First-principles data

At the Boltzmann equation in r2SCAN level, Cu2ZnSiTe2S2 in C2 shows a proportion of κL due to wave-like phonon tunnelling at 300 K (Boltzmann equation, r2SCAN) of 1.34 %, a κL,max/κL,min (r2SCAN, 300 K) of 1.06, a κ_lat along the lowest-conductivity axis (T = 300 K, r²SCAN) of 5.74 W/(m K), an average frequency-normalised phonon broadening at 300 K at the r2SCAN level of 2.4 % and a lattice thermal conductivity (κxx + κyy + κzz)/3 at 300 K (r2SCAN, BTE) of 5.89 W/(m K).

At the Boltzmann equation in r2SCAN level, Ba2Ta2O7 in Cmcm shows a proportion of κL due to wave-like phonon tunnelling at 300 K (Boltzmann equation, r2SCAN) of 14.36 %, an average frequency-normalised phonon broadening at 300 K at the r2SCAN level of 2.9 % and an average κL (r2SCAN, 300 K) of 3.47 W/(m K).

According to Boltzmann equation in r2SCAN+rVV10, AsS2 in P21, no. 4 has a proportion of κL due to wave-like phonon tunnelling at 300 K (Boltzmann equation, r2SCAN) of 5.83 %, a ratio of κL in the most conductive direction to that in the least conductive at 300 K (Boltzmann transport, r²SCAN) of 1.96, a lowest directional κL at 300 K (r2SCAN, phonon BTE) of 1.21 W/(m K), a mean relative phonon linewidth at 300 K (BTE, r2SCAN) of 1.60 % and a lattice thermal conductivity (κxx + κyy + κzz)/3 at 300 K (r2SCAN, BTE) of 1.69 W/(m K).

At the Boltzmann equation in r2SCAN+rVV10 level, Sr2Ca2Sb2O in I4/mmm, no. 139 shows a proportion of κL due to wave-like phonon tunnelling at 300 K (Boltzmann equation, r2SCAN) of 2.95 %, a ratio of κL in the most conductive direction to that in the least conductive at 300 K (Boltzmann transport, r²SCAN) of 2.81, a lowest directional κL at 300 K (r2SCAN, phonon BTE) of 2.05 W/(m K), a mean relative phonon linewidth at 300 K (BTE, r2SCAN) of 2.46 % and a lattice thermal conductivity (κxx + κyy + κzz)/3 at 300 K (r2SCAN, BTE) of 4.53 W/(m K).

According to Boltzmann equation in r2SCAN, LuSe2 in C2/m, no. 12 has a proportion of κL due to wave-like phonon tunnelling at 300 K (Boltzmann equation, r2SCAN) of 1.75 %, a κL,max/κL,min (r2SCAN, 300 K) of 3.34, a κ_lat along the lowest-conductivity axis (T = 300 K, r²SCAN) of 1.67 W/(m K), an average frequency-normalised phonon broadening at 300 K at the r2SCAN level of 1.4 % and a lattice thermal conductivity (κxx + κyy + κzz)/3 at 300 K (r2SCAN, BTE) of 4.14 W/(m K).

At the Boltzmann equation in r2SCAN level, BiTaO4 in Pnna shows a proportion of κL due to wave-like phonon tunnelling at 300 K (Boltzmann equation, r2SCAN) of 16.64 %, a ratio of κL in the most conductive direction to that in the least conductive at 300 K (Boltzmann transport, r²SCAN) of 1.35, a lowest directional κL at 300 K (r2SCAN, phonon BTE) of 3.15 W/(m K), a mean relative phonon linewidth at 300 K (BTE, r2SCAN) of 2.79 % and a lattice thermal conductivity (κxx + κyy + κzz)/3 at 300 K (r2SCAN, BTE) of 3.52 W/(m K).

At the Boltzmann equation in r2SCAN+rVV10 level, BaAg2SnS4 in I222, no. 23 shows a proportion of κL due to wave-like phonon tunnelling at 300 K (Boltzmann equation, r2SCAN) of 16.68 %, a ratio of κL in the most conductive direction to that in the least conductive at 300 K (Boltzmann transport, r²SCAN) of 1.50, a lowest directional κL at 300 K (r2SCAN, phonon BTE) of 0.68 W/(m K), a mean relative phonon linewidth at 300 K (BTE, r2SCAN) of 6.47 % and a lattice thermal conductivity (κxx + κyy + κzz)/3 at 300 K (r2SCAN, BTE) of 0.83 W/(m K).

According to Boltzmann equation in r2SCAN, Na2CaBi2Nb4O15 in Cmc21, no. 36 has a proportion of κL due to wave-like phonon tunnelling at 300 K (Boltzmann equation, r2SCAN) of 56.29 %, a mean relative phonon linewidth at 300 K (BTE, r2SCAN) of 4.58 %, a lattice thermal conductivity (κxx + κyy + κzz)/3 at 300 K (r2SCAN, BTE) of 1.53 W/(m K) and a mean phonon thermal conductivity κph at 300 K and 50 nm grain size calculated with the r2SCAN functional of 1.5 W/(m K).

As measured, Al2O3 (R-3c) has a thermal conductivity of 30 W/(m K) (sapphire (α), 300 K). At the Boltzmann equation in r2SCAN level, α-alumina shows a proportion of κL due to wave-like phonon tunnelling at 300 K (Boltzmann equation, r2SCAN) of 1.71 %, a ratio of κL in the most conductive direction to that in the least conductive at 300 K (Boltzmann transport, r²SCAN) of 1.10, a lowest directional κL at 300 K (r2SCAN, phonon BTE) of 34.67 W/(m K), a mean relative phonon linewidth at 300 K (BTE, r2SCAN) of 0.73 % and an average κL (r2SCAN, 300 K) of 35.85 W/(m K).

As measured, GaTe (C2/m) has a thermal conductivity of 8 W/(m K) (single crystal, 300 K, laser flash). At the Boltzmann equation in r2SCAN+D4 level, gallium telluride in R3m, no. 160 shows a proportion of κL due to wave-like phonon tunnelling at 300 K (Boltzmann equation, r2SCAN) of 0.16 %, an average κ_lat (r2SCAN+vdW, 300 K) of 12.8 W/(m K), a mean relative phonon linewidth at 300 K (BTE, r2SCAN) of 0.62 %, a lowest directional κL at 300 K (r2SCAN, phonon BTE) of 1.38 W/(m K) and a ratio of κL in the most conductive direction to that in the least conductive at 300 K (Boltzmann transport, r²SCAN) of 13.47.

At the Boltzmann equation in r2SCAN+rVV10 level, Cu6TaNbTe8 in P-4m2, no. 115 shows a proportion of κL due to wave-like phonon tunnelling at 300 K (Boltzmann equation, r2SCAN) of 1.10 %, a κ_lat anisotropy (most conductive over least conductive direction) at T = 300 K in r2SCAN with a dispersion correction of 1.01, a κ_lat along the lowest-conductivity axis (T = 300 K, r2SCAN+rVV10) of 4.97 W/(m K), a mean relative phonon linewidth at 300 K (dispersion-corrected r2SCAN) of 1.1 % and a lattice thermal conductivity (κxx + κyy + κzz)/3 at 300 K (r2SCAN, BTE) of 4.99 W/(m K).

At the Boltzmann equation in r2SCAN level, Cu2MgSiTeSe3 in Cm, no. 8 shows a proportion of κL due to wave-like phonon tunnelling at 300 K (Boltzmann equation, r2SCAN) of 2.34 %, a ratio of κL in the most conductive direction to that in the least conductive at 300 K (Boltzmann transport, r²SCAN) of 1.17, a lowest directional κL at 300 K (r2SCAN, phonon BTE) of 4.02 W/(m K), an average frequency-normalised phonon broadening at 300 K at the r2SCAN level of 2.2 % and a lattice thermal conductivity (κxx + κyy + κzz)/3 at 300 K (r2SCAN, BTE) of 4.32 W/(m K).

According to Boltzmann equation in r2SCAN+rVV10, Cd3MnTe4 in Pmm2, no. 25 has a proportion of κL due to wave-like phonon tunnelling at 300 K (Boltzmann equation, r2SCAN) of 2.33 % and a mean relative phonon linewidth at 300 K (BTE, r2SCAN) of 2.14 %.

According to Boltzmann equation in r2SCAN+rVV10, Cu2CdGeTe2Se2 in Fmm2, no. 42 has a proportion of κL due to wave-like phonon tunnelling at 300 K (Boltzmann equation, r2SCAN) of 2.53 % and a mean relative phonon linewidth at 300 K (BTE, r2SCAN) of 2.77 %.

At the Boltzmann equation in r2SCAN+rVV10 level, wurtz-stannite Cu2CdSiSe4 shows a proportion of κL due to wave-like phonon tunnelling at 300 K (Boltzmann equation, r2SCAN) of 4.30 %, a κ_lat anisotropy (most conductive over least conductive direction) at T = 300 K in r2SCAN with a dispersion correction of 1.47, a κ_lat along the lowest-conductivity axis (T = 300 K, r2SCAN+rVV10) of 2.16 W/(m K), a mean relative phonon linewidth at 300 K (dispersion-corrected r2SCAN) of 3.2 % and a lattice thermal conductivity (κxx + κyy + κzz)/3 at 300 K (r2SCAN, BTE) of 2.78 W/(m K).

According to Boltzmann equation in r2SCAN+rVV10, Sb2OS2 in P-1 has a proportion of κL due to wave-like phonon tunnelling at 300 K (Boltzmann equation, r2SCAN) of 11.00 %, a ratio of κL in the most conductive direction to that in the least conductive at 300 K (Boltzmann transport, r²SCAN) of 4.77, a κ_lat along the lowest-conductivity axis (T = 300 K, r2SCAN+rVV10) of 0.90 W/(m K), a mean relative phonon linewidth at 300 K (dispersion-corrected r2SCAN) of 2.7 % and a lattice thermal conductivity (κxx + κyy + κzz)/3 at 300 K (r2SCAN, BTE) of 2.12 W/(m K).

Measurements on Ca5In2Sb6 (Pbam) find a thermal conductivity of 1.1 W/(m K) (polycrystal, 320 K, less the electrons' part). At the Boltzmann equation in r2SCAN+rVV10 level, Ca5In2Sb6 in Pbam, no. 55 shows a proportion of κL due to wave-like phonon tunnelling at 300 K (Boltzmann equation, r2SCAN) of 11.80 %, a ratio of κL in the most conductive direction to that in the least conductive at 300 K (Boltzmann transport, r²SCAN) of 1.83, a lowest directional κL at 300 K (r2SCAN, phonon BTE) of 1.11 W/(m K), a mean relative phonon linewidth at 300 K (BTE, r2SCAN) of 2.05 % and an average κ_lat (r2SCAN+vdW, 300 K) of 1.42 W/(m K).

According to Boltzmann equation in r2SCAN+rVV10, Na2PdO2 in Immm has a proportion of κL due to wave-like phonon tunnelling at 300 K (Boltzmann equation, r2SCAN) of 0.70 %, a ratio of κL in the most conductive direction to that in the least conductive at 300 K (Boltzmann transport, r²SCAN) of 5.35, a lowest directional κL at 300 K (r2SCAN, phonon BTE) of 8.98 W/(m K), a mean relative phonon linewidth at 300 K (BTE, r2SCAN) of 1.28 % and a lattice thermal conductivity (κxx + κyy + κzz)/3 at 300 K (r2SCAN, BTE) of 23.26 W/(m K).

At the Boltzmann equation in r2SCAN+rVV10 level, AgMgGaTe3 in Cm, no. 8 shows a proportion of κL due to wave-like phonon tunnelling at 300 K (Boltzmann equation, r2SCAN) of 3.11 %, a ratio of κL in the most conductive direction to that in the least conductive at 300 K (Boltzmann transport, r²SCAN) of 1.50, a κ_lat along the lowest-conductivity axis (T = 300 K, r2SCAN+rVV10) of 1.68 W/(m K), a mean relative phonon linewidth at 300 K (BTE, r2SCAN) of 2.65 % and a lattice thermal conductivity (κxx + κyy + κzz)/3 at 300 K (r2SCAN, BTE) of 1.98 W/(m K).

According to Boltzmann equation in r2SCAN+rVV10, Sr2Ca2As2O in I4/mmm has a proportion of κL due to wave-like phonon tunnelling at 300 K (Boltzmann equation, r2SCAN) of 3.09 %, a ratio of κL in the most conductive direction to that in the least conductive at 300 K (Boltzmann transport, r²SCAN) of 1.41, a lowest directional κL at 300 K (r2SCAN, phonon BTE) of 3.34 W/(m K), a mean relative phonon linewidth at 300 K (dispersion-corrected r2SCAN) of 1.5 % and an average κ_lat (r2SCAN+vdW, 300 K) of 4.25 W/(m K).

According to Boltzmann equation in r2SCAN, ordered ZnSe0.2S0.8 in I-4m2, no. 119 has a proportion of κL due to wave-like phonon tunnelling at 300 K (Boltzmann equation, r2SCAN) of 1.06 %, a ratio of κL in the most conductive direction to that in the least conductive at 300 K (Boltzmann transport, r²SCAN) of 1.33, a lowest directional κL at 300 K (r2SCAN, phonon BTE) of 14.87 W/(m K), a mean relative phonon linewidth at 300 K (BTE, r2SCAN) of 1.63 % and a lattice thermal conductivity (κxx + κyy + κzz)/3 at 300 K (r2SCAN, BTE) of 18.12 W/(m K).

According to Boltzmann equation in r2SCAN, praseodymium gallate in Pnma, no. 62 has a proportion of κL due to wave-like phonon tunnelling at 300 K (Boltzmann equation, r2SCAN) of 9.46 %, a ratio of κL in the most conductive direction to that in the least conductive at 300 K (Boltzmann transport, r²SCAN) of 1.29, a lowest directional κL at 300 K (r2SCAN, phonon BTE) of 5.08 W/(m K), a mean relative phonon linewidth at 300 K (BTE, r2SCAN) of 2.68 % and an average κL (r2SCAN, 300 K) of 5.8 W/(m K).

At the Boltzmann equation in r2SCAN+rVV10 level, Ga4SnSb2S in I-42m shows a proportion of κL due to wave-like phonon tunnelling at 300 K (Boltzmann equation, r2SCAN) of 1.08 %, a ratio of κL in the most conductive direction to that in the least conductive at 300 K (Boltzmann transport, r²SCAN) of 1.26, a lowest directional κL at 300 K (r2SCAN, phonon BTE) of 7.88 W/(m K), a mean relative phonon linewidth at 300 K (dispersion-corrected r2SCAN) of 1.3 % and a lattice thermal conductivity (κxx + κyy + κzz)/3 at 300 K (r2SCAN, BTE) of 9.22 W/(m K).

According to Boltzmann equation in r2SCAN, CaGaP in Pnma, no. 62 has a proportion of κL due to wave-like phonon tunnelling at 300 K (Boltzmann equation, r2SCAN) of 5.31 % and an average frequency-normalised phonon broadening at 300 K at the r2SCAN level of 2.2 %.

According to Boltzmann equation in r2SCAN+rVV10, K2Ni3Se4 in Fddd, no. 70 has a proportion of κL due to wave-like phonon tunnelling at 300 K (Boltzmann equation, r2SCAN) of 7.68 %, a ratio of κL in the most conductive direction to that in the least conductive at 300 K (Boltzmann transport, r²SCAN) of 3.89, a lowest directional κL at 300 K (r2SCAN, phonon BTE) of 0.56 W/(m K), a mean relative phonon linewidth at 300 K (BTE, r2SCAN) of 1.70 % and a lattice thermal conductivity (κxx + κyy + κzz)/3 at 300 K (r2SCAN, BTE) of 1.63 W/(m K).

According to Boltzmann equation in r2SCAN, barium magnesium fluoride in Cmc21, no. 36 has a proportion of κL due to wave-like phonon tunnelling at 300 K (Boltzmann equation, r2SCAN) of 26.01 %, a ratio of κL in the most conductive direction to that in the least conductive at 300 K (Boltzmann transport, r²SCAN) of 1.58, a lowest directional κL at 300 K (r2SCAN, phonon BTE) of 1.26 W/(m K), a mean relative phonon linewidth at 300 K (BTE, r2SCAN) of 6.02 % and an average κL (r2SCAN, 300 K) of 1.69 W/(m K).

According to Boltzmann equation in r2SCAN, Hf2N2S in Immm, no. 71 has a proportion of κL due to wave-like phonon tunnelling at 300 K (Boltzmann equation, r2SCAN) of 0.79 %, a ratio of κL in the most conductive direction to that in the least conductive at 300 K (Boltzmann transport, r²SCAN) of 2.30, a lowest directional κL at 300 K (r2SCAN, phonon BTE) of 8.74 W/(m K), a mean relative phonon linewidth at 300 K (BTE, r2SCAN) of 1.42 % and a lattice thermal conductivity (κxx + κyy + κzz)/3 at 300 K (r2SCAN, BTE) of 15.70 W/(m K).

According to Boltzmann equation in r2SCAN+rVV10, lead hexaselenohypodiphosphate in P21/c, no. 14 has a proportion of κL due to wave-like phonon tunnelling at 300 K (Boltzmann equation, r2SCAN) of 36.67 %, a ratio of κL in the most conductive direction to that in the least conductive at 300 K (Boltzmann transport, r²SCAN) of 1.18, a lowest directional κL at 300 K (r2SCAN, phonon BTE) of 0.35 W/(m K), a mean relative phonon linewidth at 300 K (BTE, r2SCAN) of 6.59 % and a lattice thermal conductivity (κxx + κyy + κzz)/3 at 300 K (r2SCAN, BTE) of 0.37 W/(m K).

In the lab, ZnS (phase not stated) shows a thermal conductivity of 0.27 W/(cm K), or 27 W/(m K) (300 K, pulse method). According to Boltzmann equation in r2SCAN+rVV10, wurtzite zinc sulfide in P63mc, no. 186 has a proportion of κL due to wave-like phonon tunnelling at 300 K (Boltzmann equation, r2SCAN) of 0.19 %, a ratio of κL in the most conductive direction to that in the least conductive at 300 K (Boltzmann transport, r²SCAN) of 1.02, a lowest directional κL at 300 K (r2SCAN, phonon BTE) of 37.46 W/(m K), a mean relative phonon linewidth at 300 K (BTE, r2SCAN) of 1.63 % and a lattice thermal conductivity (κxx + κyy + κzz)/3 at 300 K (r2SCAN, BTE) of 37.74 W/(m K).

At the Boltzmann equation in r2SCAN+rVV10 level, Cu2In2Te3S in C2, no. 5 shows a proportion of κL due to wave-like phonon tunnelling at 300 K (Boltzmann equation, r2SCAN) of 1.27 %, a κ_lat anisotropy (most conductive over least conductive direction) at T = 300 K in r2SCAN with a dispersion correction of 1.08, a κ_lat along the lowest-conductivity axis (T = 300 K, r2SCAN+rVV10) of 5.40 W/(m K), a mean relative phonon linewidth at 300 K (dispersion-corrected r2SCAN) of 1.6 % and a lattice thermal conductivity (κxx + κyy + κzz)/3 at 300 K (r2SCAN, BTE) of 5.61 W/(m K).

At the Boltzmann equation in r2SCAN+rVV10 level, MgBe2Te3 in Cc, no. 9 shows a proportion of κL due to wave-like phonon tunnelling at 300 K (Boltzmann equation, r2SCAN) of 1.00 %, a ratio of κL in the most conductive direction to that in the least conductive at 300 K (Boltzmann transport, r²SCAN) of 1.09, a lowest directional κL at 300 K (r2SCAN, phonon BTE) of 14.66 W/(m K), a mean relative phonon linewidth at 300 K (BTE, r2SCAN) of 0.50 % and an average κ_lat (r2SCAN+vdW, 300 K) of 15.5 W/(m K).

According to Boltzmann equation in r2SCAN, CuGa2AsTe2 in I-4m2, no. 119 has a proportion of κL due to wave-like phonon tunnelling at 300 K (Boltzmann equation, r2SCAN) of 0.49 %, a ratio of κL in the most conductive direction to that in the least conductive at 300 K (Boltzmann transport, r²SCAN) of 1.68, a lowest directional κL at 300 K (r2SCAN, phonon BTE) of 9.09 W/(m K), a mean relative phonon linewidth at 300 K (BTE, r2SCAN) of 0.73 % and an average κL (r2SCAN, 300 K) of 13.2 W/(m K).